tetragonal Pt₂HgZn (P4/mmm); DFT-PBE; atomic volume: 16.3 A^3/atom
Ag2O (Fm-3m); DFT-r2SCAN; atomic volume: 15.5 A^3/atom [measured: Ag2O (Pn-3m): volume 17.50 Å³/atom (diffraction)]
triclinic Ni₂P₃S (P1̄); DFT-r2SCAN; atomic volume: 15.2 A^3/atom
triclinic Hg₂TaOF₅ (P1); r²SCAN+rVV10; atomic volume: 16.6 A^3/atom
rhombohedral BiSb₂Te (R3̄m); DFT-r2SCAN; atomic volume: 31.6 A^3/atom
cubic CuZnAl (F4̄3m); DFT-r2SCAN; atomic volume: 15.5 A^3/atom
MoP (P63/mmc); DFT-r2SCAN; atomic volume: 14.4 A^3/atom [measured: MoP (P-6m2): volume 14.35 Å³/atom (diffraction)]
BaGa2Te4 (Cccm); r²SCAN+rVV10; atomic volume: 34.9 A^3/atom
cubic Cr₃PtN (Pm3̄m); DFT-PBE; atomic volume: 11.6 A^3/atom
cubic Ti₂TcPt (Fm3̄m); DFT-PBEsol; atomic volume: 14.7 A^3/atom
orthorhombic LaYRu₄B₄ (F222); DFT-r2SCAN; atomic volume: 14.7 A^3/atom
monoclinic LiAlSeS (Cc); DFT-HSE06; atomic volume: 21.5 A^3/atom
cubic Li₂IrSb (F4̄3m); DFT-r2SCAN; atomic volume: 15.1 A^3/atom
tetragonal Tc₂RhSi₂ (I4/mmm); DFT-PBEsol; atomic volume: 12.9 A^3/atom
monoclinic AgTiO(AsO₄) (P2₁/c); DFT-r2SCAN; atomic volume: 12.5 A^3/atom
cubic RuCuBe₂ (Fm3̄m); DFT-r2SCAN; atomic volume: 10.0 A^3/atom
orthorhombic Lu₃As₂Te (Immm); r²SCAN+rVV10; atomic volume: 24.0 A^3/atom
Na2LiBiO4 (P2/c); DFT-r2SCAN; atomic volume: 12.0 A^3/atom
monoclinic Na₂(NO₃)(OH) (Cm); r²SCAN+rVV10; atomic volume: 11.7 A^3/atom
NiAs-type AlAs; DFT-r2SCAN; atomic volume: 18.1 A^3/atom [measured: AlAs (F-43m): volume 22.67 Å³/atom (diffraction)]
tetragonal Ca₂C (P4/mmm); DFT-r2SCAN; atomic volume: 28.4 A^3/atom
hexagonal Nd₃HfSb₅ (P6₃/mcm); r²SCAN+rVV10; atomic volume: 27.2 A^3/atom
orthorhombic SiP (Cmc21); r²SCAN+rVV10; atomic volume: 20.8 A^3/atom [measured: volume 20.64 Å³/atom (293 K, diffraction)]
orthorhombic CsCuO₂ (Cmcm); r²SCAN+rVV10; atomic volume: 21.4 A^3/atom [measured: volume 21.59 Å³/atom (diffraction)]